r2SCAN gives LiNaO in I4/mmm (remark: doubtful: it includes the strain energy of another functional's geometry) an E − E(F4̄3m) of -2.63 meV/atom.

SevenNet-l3i5 (machine-learned potential) gives ordered Ba₀.₅Sr₀.₅HfO₃ in P4/mmm (uniaxially strained by -2% along [001]) a strain-induced change in total energy of 5.678 meV/atom and an applied uniaxial stress (σ > 0 for tension) of -6.446 GPa.

GFN1-xTB (tight binding) gives ordered Si₀.₅Ge₀.₅ in P3̄m1 (ε_biax = +1.6% in the (112̄0) plane) a strain-induced change in total energy of 5.449 meV/atom and a mean in-plane stress σ∥ (positive = tensile) of 2.345 GPa.

PBEsol gives Ga₂ScBN₄ in Pm (in the ScAl₂BN₄ lattice) a calculated band gap of 2.2 eV.

PW91 predicts that a 2D sheet of HfTe₂ (hafnium(IV) telluride) (under an in-plane biaxial strain of +3%) has a valence band maximum below the vacuum level of 4.9 eV.

HSE06@PBE predicts that In3GaSe2S2 in P3m1 has a calculated band gap of 1.3 eV.

PBEsol gives C49-titanium disilicide (ε_biax = +0.75% in the (001) plane) a strain-induced change in total energy of 1.160 meV/atom and a mean in-plane stress σ∥ (positive = tensile) of 1.981 GPa.

PBE predicts that Fe₉WTi₂ in R3m has a formation energy from the elements of 0.0 eV atom⁻¹.

In experiments on unstrained GeO2 (rutile, P42/mnm), the highest zone-centre phonon is 870 cm⁻¹ (single crystal, nonpolarized backscattering Raman). PBEsol gives GeO2 in I41/amd (on the lattice of TiO2) (remark: without LO-TO splitting) a top zone-centre optical mode of 738 cm^-1.

Experiment gives SiC (P63mc) a density of 3.2 g/cm³ (2H wurtzite, single crystal, X-ray density, X-ray diffraction) and a = 3.08 Å (2H, approximate value). PBEsol gives 2H-carborundum in P6₃mc a theoretical density of 3.221 g/cm3, an average nearest-neighbor distance of 1.883 angstrom, a lattice constant a of 3.075 angstrom, a c lattice constant of 5.047 angstrom and a minimum distance from Si to any other atom of 1.883 angstrom.

PBEsol predicts that LaLuSc2O6 in R32 has a theoretical density of 6.614 g/cm3, an average nearest-neighbor distance of 2.103 angstrom, a lattice constant a of 5.647 angstrom, a c lattice constant of 13.63 angstrom and a mean Sc-site bond distance (CN = 6) of 2.076 angstrom.

r2SCAN+D3(BJ) gives chalcopyrite magnesium silicon arsenide a cell volume per atom of 23 Å³ per atom.